compound; symmetry; expt.; method; volume [Å³ per atom]
lutetium borate; Cm; LuBO3 (R-3c): volume = 11.31 Å³/atom (diffraction); PBE; 10.6